{"formula": "delta2-molybdenum mononitride", "case": "(0001) plane strained biaxially by +1.5%", "lab value": "unstrained MoN (P63mc): volume 10.01 Å³/atom (diffraction)", "xc": "PET-OMat-S (machine-learned potential)", "volume [Å³ per atom]": 10.3}
{"formula": "rubidium-intercalated graphite (RbC₈)", "case": "under uniaxial strain of +1.2% in the [010] direction", "xc": "PBE", "volume [Å³ per atom]": 13.6}
{"formula": "Cs2CuInCl6", "sg": "Fm-3m", "xc": "PET-OMat-S (machine-learned potential)", "volume [Å³ per atom]": 27.8}
{"formula": "antiperovskite Ca3PbO", "sg": "Pm-3m", "lab value": "volume 22.77 Å³/atom (diffraction)", "xc": "SevenNet-0+D3(BJ) (machine-learned potential)", "volume [Å³ per atom]": 22.2}